First-principles data

| Compound | Symmetry | Case | Theory | Remark | Result | experimental value |
|---|---|---|---|---|---|---|
| HfGeTi2O8 | Pmm2 | -3% biaxial strain in the (001) plane | r²SCAN+rVV10 | doubtful | c 12.13 Å | - |
| SnO2 | P3221 | - | GGA-PBEsol | - | atomic volume 17 Å3/atom | SnO2 (P42/mnm): volume 11.91 Å³/atom (diffraction) |